DFT results

La3InS [Pm-3m] was studied in DFT-LDA, where its volume per atom equals 31 Å³/atom. AsO2 [Im-3m] was studied in HSE06+D3(BJ), where its wavenumber of the lowest-lying optical phonon at the Brillouin zone centre (negative if imaginary) equals 143.0 cm-1. GeSn₂ [P3m1, No. 156] (+3% uniaxial deformation along [0001]) was studied in MS-PBEl, where its N(E) within ~0.4 eV of E_F equals 0.151 states/eV per atom. Within HSE06+D3(BJ), Al3InO4Cl4 [Fmm2] is found to have a calculated electronic band gap of 6.0 eV. Within DFT (PBEsol), cubic BaF2 [Fm-3m] is found to have a calculated electronic band gap of 6.7 eV. Measurements on it find a band gap of 10.5 eV. Within PBE0, NaAlAsH [P6₃mc, No. 186] (under 6 GPa pressure) is found to have a volume per atom of 16 Å³/atom. Within Stillinger-Weber (force field), HgZn4Se2Te3 [R3m] (+2.4% uniaxial strain along [11-20]) is found to have a ΔE vs. the undeformed cell of 2.876 meV per atom and an axial stress under uniaxial loading (tensile positive) of 1.417 GPa. CsTlCu₂Br₃Cl [P1, No. 1] (+2.4% biaxial strain parallel to (001)) was studied in r2SCAN meta-GGA (remark: without LO-TO splitting), where its ω_max(Γ) equals 355 cm-1.